Calculations on the (100) surface of rutile VO2 [P42/mnm] (6.9 Å film) with PBE yield a mean distance to the nearest neighbour of 1.842 Å, a distance between the film's outermost nuclei of 6.543 Å and a shortest distance between two atoms of 1.788 Å. With PBEsol, we obtain for a neutral V(N) center (next to 3 W and 2 Zr) in ZrWN2 [P-6m2] (32-site supercell, all Δμ = 0 relative to the elemental phases) a defect formation energy of 1.71 eV. Calculations on a neutral V(Ge) center in IrPdGe [P4/nmm] (24-site supercell) with LDA yield a density of states within about 0.4 eV of the Fermi level of 0.789 states/eV per atom. With PBE+D3(BJ), we obtain for WMoTe4 [Pmn21] an energy of formation of -0.16 eV/atom. Calculations on geversite (platinum diantimonide) with r2SCAN+rVV10 yield a density of states within about 0.4 eV of the Fermi level of 0.137 states/eV per atom. With LDA, we obtain for a neutral Si(Ti) center in titanium monosilicide (TiSi) [Cmmm] (32-atom simulation cell, Si-rich chemical potentials) (remark: doubtful: it includes the strain energy of another functional's geometry) a defect formation energy of 0.24 eV. Calculations on the (110) surface of Li4C2PN3 [Amm2] (4.0 Å film) with PBEsol yield a mean distance to the nearest neighbour of 1.574 Å, a distance between the film's outermost nuclei of 3.849 Å and a shortest distance between two atoms of 1.218 Å. Calculations on ordered OsGe0.25Sn0.75 [R3] with HSE06 yield a computed band gap of 0.47 eV. With r²SCAN, we obtain for Hf2V2CN3 [C2/m] (remark: doubtful: it includes the strain energy of another functional's geometry) an energy of formation of -1.30 eV/atom. With PBEsol, we obtain for a neutral Se-on-Na antisite in NaSbSeTe [R3m] (28-atom cell) a mean outward shift of the defect site's first shell of neighbours of -0.081 Å and a largest shift of a host atom of 0.599 Å. Calculations on a sheet of HfZrSe4 [C2/m] (1 layer) with rev-vdW-DF2 yield an electron affinity of 5.31 eV. With r²SCAN, we obtain for the (1 0 0) surface plane of IrCoGeSi [P2_1] (d_slab = 18.4 Å) a density of states within about 0.2 eV of the Fermi level of 0.511 states/eV per atom. Calculations on the (1 0 0) surface plane of Fe3Co2Pt [P2/m] (d_slab = 6.3 Å) with PBE yield a density of states within about 0.2 eV of the Fermi level of 0.638 states/eV per atom, a spin polarisation near the Fermi level of -56.04 % and a largest spin moment on one atom of 2.979 μB. With LDA, we obtain for RuCuAl4 [R-3m] a density of states within about 0.4 eV of the Fermi level of 0.394 states/eV per atom. Calculations on a neutral N interstitial in Ti2HfCN2 [P-3m1] (24-atom cell) with TPSS yield a density of states within about 0.4 eV of the Fermi level of 0.260 states/eV per atom. Calculations on niobium mononitride (NbN) [Fm-3m] with PBEsol yield a density of states within about 0.4 eV of the Fermi level of 0.543 states/eV per atom. Calculations on HfZr2TiO8 [I-42m] with GW (G0W0 from PBEsol) yield a computed band gap of 5.42 eV. With PW91, we obtain for a neutral Li(Si) center in α-LiSiNO (32-site supercell) (remark: doubtful) a net spin moment of the cell of 0.019 μB and a largest spin moment on one atom of 0.057 μB. With AM05, we obtain for a neutral V(Te) center (site 6 of 6) in CdHg3Zn2Te6 [P3m1] (36-site supercell, all Δμ = 0 relative to the elemental phases) (remark: doubtful: it includes the strain energy of another functional's geometry) a defect formation energy of 1.60 eV. Calculations on α-cristobalite silicon dioxide [P4_12_12] with PBE yield an energy of formation of -2.80 eV/atom. In the lab, it shows a formation enthalpy of -909.5 kJ/mol (α-cristobalite, 298 K). Calculations on the (0 0 1) surface plane of α-PbO2-type germania (d_slab = 9.6 Å) with PBE (remark: doubtful: it includes the strain energy of another functional's geometry) yield a surface energy of 1.11 J/m2. With SevenNet-l3i5+D3(BJ) (machine-learned potential), we obtain for Ba3SrF4Cl4 [I4mm] a volume of 22.6 Å³/atom. Calculations on a neutral C(i) center in gamma-molybdenum monocarbide [P-6m2] (36-atom simulation cell, C-rich chemical potentials) with SCAN (remark: doubtful: it includes the strain energy of another functional's geometry) yield a defect formation energy of 3.72 eV. With r²SCAN, we obtain for Cd substituting for Al (next to 1 As and 3 P) in Al2PAs [Cm] (under -3.6% of biaxial strain in the (11-20) plane ({110} on the underlying cubic axes), 1 in 18) (remark: doubtful: it includes the strain energy of another functional's geometry) a substitution energy of 2.08 eV. Calculations on a slab model of the (110) surface of iron(III) antimonate (FeSbO4) (roughly 7 angstroms thick, using the ordered phase's crystallographic axes) with PBE yield a lattice constant a of 6.079 Å, a lattice constant b of 9.441 Å, a mean distance to the nearest neighbour of 1.915 Å and a height between the outermost atoms of 6.542 Å. With SevenNet-0+D3(BJ) (machine-learned potential), we obtain for In2GeSiO7 [Cm] an energy of formation of -2.04 eV/atom. Calculations on the (1 1 0) surface plane of Fe2CoNi [P4/mmm] (d_slab = 4.1 Å) with LDA yield a net moment of 2.04 μB/atom. Calculations on hcp Au [P63/mmc] with revPBE+D3(BJ) yield a volume of 16.9 Å³/atom. Experimentally, it has a volume of 17.77 Å³/atom (diffraction). With HSE06, we obtain for B1 aluminum nitride a computed widest gap near the Fermi level of 5.953 eV and a computed gap between filled and empty levels of 5.953 eV. Measurements on AlN (hexagonal, P63mc) find a band gap of 5.9 eV (293 K). Calculations on a neutral Bi(Se) center in a sheet of Bi2Te2Se (35-site supercell) with TPSS yield a work function of 5.15 eV. Calculations on a free-standing 2D crystal of tungsten disulphide (WS2) [P6_3/mmc] (2 monolayers) with optB88-vdW yield an ionization energy of 5.52 eV. Measurements on WS2 (R3m) find an ionisation energy of 5.74 eV (film, 1 layer). Calculations on HfNbZr4Ti2Si8 [Pm] with PBE yield a density of 5.947 g/cm³, a mean distance to the nearest neighbour of 2.561 Å, a lattice constant a of 6.843 Å, a lattice constant b of 3.749 Å, a lattice constant c of 10.41 Å and a β of the conventional cell of 90.30 °.